First-principles data

According to PET-OMat-S (machine-learned potential), Rh₄Ta (space group I4/mmm) has a Voigt–Reuss–Hill shear modulus of 110.6 GPa, a polycrystalline Young's modulus (Hill) of 286.2 GPa, an elastic modulus C11 of 397.5 GPa, an elastic modulus C12 of 116.5 GPa, an elastic modulus C13 of 169.9 GPa and an elastic modulus C33 of 374.4 GPa.

At the HSE06 hybrid DFT level, the (001) surface of Au5Cu2 (space group C2/c) (3.6 Å film) shows a calculated bandgap of 0.0 eV.

According to vdW-DF-cx, an Au₄PtSc₅(110) slab (space group P4/mmm) (7.1 Å thick) (remark: doubtful) has a DOS within ~0.2 eV of EF of 0.941 states/eV per atom.

In experiments on H2InO5P (P-1), the volume is 10.28 Å³/atom (diffraction). According to GGA-PBEsol, H₂InO₅P (space group P1̄) has a mean atomic volume of 10 Å^3/atom.

According to MS-PBEl, Sn incorporated on the Nb sublattice in β-CNb₂ (space group P3̄1m) (substituted fraction x = 1/18) (remark: doubtful: it includes the strain energy of another functional's geometry) has an energy of substitution of 3.1 eV.

According to HSE03, La incorporated on the Y sublattice in Ga₂YZn₆ (space group P4/mmm) (substituted fraction x = 1/4) has a DOS within ~0.4 eV of EF of 0.222 states/eV per atom.

At the HSE06 hybrid DFT level, NbRh (space group Pmma) shows a DOS within ~0.4 eV of EF of 0.712 states/eV per atom.

According to optB88-vdW, a neutral Ga monovacancy (site 2 of 3) in Ba₂Ga₄SnZn₃ (space group P4̄m2) (30-atom host supercell, chemical potentials taken from the elemental phases) (remark: doubtful: it includes the strain energy of another functional's geometry) has a formation energy E_f of 1.0 eV.

According to HSE06 hybrid DFT, a neutral Cu vacancy (site 1 of 2) in ZrCu6Ga6 (space group C2/m) (26-atom cell, from the pure elements) (remark: doubtful: it includes the strain energy of another functional's geometry) has a formation energy E_f of 0.9 eV.

At the HSE06 hybrid DFT level, Pu2Zn3Pd (space group R-3m) (remark: not the ground state) shows a magnetic moment per atom of 1.8 μ_B/atom.

At the SOGGA level, a CaPt₂(101̄0) slab (space group P6₃/mmc) (13.9 Å thick) shows an electron work function of 3.3 eV.

According to PBEsol+DMFT, AlCuNi₂ (space group Pmmm) has a largest local d moment surviving at long times in the paramagnet of 0.033 μB, a max. d-shell μ_inst of 0.958 μB and a mass enhancement m*/m of 1.254.

According to HSE12, Al₄Cu₄S₄Se₃Te (space group P1) (remark: doubtful: it includes the strain energy of another functional's geometry) has a ΔE_mix vs. P4̄ CuAlSeS and P4̄ CuAlTeS of 5.329 meV/atom.

According to GGA-PBEsol, MgZrPtPd (space group F-43m) has an elastic modulus C44 of 60.01 GPa, a Poisson's ratio (Voigt–Reuss–Hill average) of 0.381, a polycrystalline longitudinal sound velocity of 4.450 km s⁻¹, a transverse elastic wave velocity in the polycrystal of 1.952 km s⁻¹ and a Debye temperature (elastic) of 255.4 K.

At the PET-OMat-S (machine-learned potential) level, Zr substituting for Y (site 2 of 2) in Y4ZnC2Bi (space group P-6m2) (1 in 16) shows an energy of substitution of -0.5 eV.

At the rev-vdW-DF2 level, a (001) film of MoIrAl (about 11 Å thick ({10-10} on the underlying hexagonal axes)) shows a DOS within ~0.2 eV of EF of 0.549 states/eV per atom.

At the SOGGA level, AsCrTi (space group P6̄2m) shows a DOS within ~0.4 eV of EF of 0.740 states/eV per atom.

According to r2SCAN meta-GGA, a neutral In monovacancy in AlBInSb₃ (space group Imm2) (30-atom host supercell, chemical potentials taken from the elemental phases) has a formation energy E_f of 0.9 eV.

At the GGA-PBEsol level, Ag incorporated on the Mo sublattice in CMo₂ (space group P3̄1m) (substituted fraction x = 1/18) shows a DOS within ~0.4 eV of EF of 0.581 states/eV per atom.

At the GGA-PBEsol level, AsCdGaS (space group R3m) shows a Debye temperature (elastic) of 279.2 K.

At the r2SCAN meta-GGA level, GdCuAl4Ge2 (space group C2/m) shows a calculated bandgap of 0.0 eV.

According to TM, the (11-20) surface of KBiTe2 (space group R-3m) (4.5 Å film) has a calculated lowest direct bandgap of 1.870 eV.

At the HSE06 hybrid DFT level, Br₄CoCr₃Te₄ (space group P1) shows a calculated bandgap of 0.3 eV.

At the DFT-LDA level, Al₂Na₄Sc₂Se₅Te₃ (space group Cm) (remark: doubtful: it includes the strain energy of another functional's geometry) shows a ΔE_mix vs. P2/m Na₂AlScTe₄ and P2/m Na₂AlScSe₄ of 25.01 meV/atom.

Experimentally, AgNCO (Cmcm) has an optical gap of 4.0 eV (optical). According to HSE06+D3(BJ), AgNCO (space group Cmcm) has a calculated largest energy gap near the Fermi level of 3.335 eV and a calculated HOMO-LUMO gap of 3.335 eV.

At the GGA-PBEsol level, a (010) film of TaPd6Cu5 (about 12 Å thick ({110} on the underlying tetragonal axes)) shows an electron work function of 4.7 eV.

According to DD-r²SCANH, a neutral As self-interstitial in Al₄As₃P (space group Pm) (32-atom host supercell) (remark: doubtful: a hybrid seldom loses a moment, so this one has probably kept a false state from its start) has a calculated largest energy gap near the Fermi level of 1.392 eV, a calculated HOMO-LUMO gap of 0.000 eV, a net spin magnetization integrated over the cell of 0.000 μB and a largest single-site spin moment (m_max) of 0.000 μB.

According to r2SCAN meta-GGA, In incorporated on the Sn sublattice (next to 3 Ge and 1 Sn) in Ge₃Si₂Sn₃ (space group Pm) (substituted fraction x = 1/12) has a DOS within ~0.4 eV of EF of 0.134 states/eV per atom.

According to r²SCAN+rVV10, an InIr₂Ti(110) slab (space group P4/mmm) (4.2 Å thick) has an electron work function of 4.7 eV.

According to MGGAC, a CuNiZr₄(100) slab (space group I422) (13.1 Å thick) has an electron work function of 3.2 eV.

At the HSE06 hybrid DFT level, an Al₃AsSb₂(101̄0) slab (space group P6₃mc) (3.7 Å thick) shows a calculated bandgap of 2.2 eV.

According to r2SCAN meta-GGA, a neutral Ti antisite on the Pd site (site 1 of 4) in Mg₂Pd₉Ti (space group P4/mmm) (48-atom host supercell, chemical potentials taken from the elemental phases) (remark: doubtful) has a formation energy E_f of -0.8 eV.